Computed values

According to r2SCAN, MgZnO2 (space group No. 21) (remark: without LO-TO splitting) has a highest-frequency Γ mode without LO–TO splitting of 598 cm-1.
At the PBEsol level, PtTiCuAl (space group P42/mmc) (remark: without LO-TO splitting) shows a highest-frequency Γ mode without LO–TO splitting of 366 cm-1.
At the HSE06 level, FeO (space group P42/mmc) (remark: not the ground state; doubtful: it relaxed to a cell whose proportions differ from the given one's by over 8%; without LO-TO splitting) shows a highest-frequency Γ mode without LO–TO splitting of 662 cm-1. In the lab, FeO (rock salt, Fm-3m) shows a highest zone-centre phonon of 320 cm⁻¹ (inelastic neutron scattering).
According to HSE06+D3(BJ), AuAsTe (space group No. 8) (remark: without LO-TO splitting) has a highest-frequency Γ mode without LO–TO splitting of 231 cm-1.
According to PBEsol, InGaAsP (space group No. 115) (-1.5% uniaxial strain along [001]) (remark: without LO-TO splitting) has a highest-frequency Γ mode without LO–TO splitting of 339 cm-1.
According to PET-OMat-S+D3(BJ) (machine-learned potential), Cs2La2ZnCdSe6 (space group Amm2) (remark: without LO-TO splitting) has a highest-frequency Γ mode without LO–TO splitting of 223 cm-1.
According to SevenNet-l3i5+D3(BJ) (machine-learned potential), silver(I) cyanide (space group No. 183) (remark: without LO-TO splitting) has a highest-frequency Γ mode without LO–TO splitting of 2305 cm-1. In experiments on AgCN (R3m), the highest zone-centre phonon is 2164 cm⁻¹ (powder, infrared spectroscopy).
At the r2SCAN level, MgGa2Se2Te2 (space group No. 5) (-1% biaxial strain in the (100) plane) (remark: without LO-TO splitting) shows a highest-frequency Γ mode without LO–TO splitting of 272 cm-1.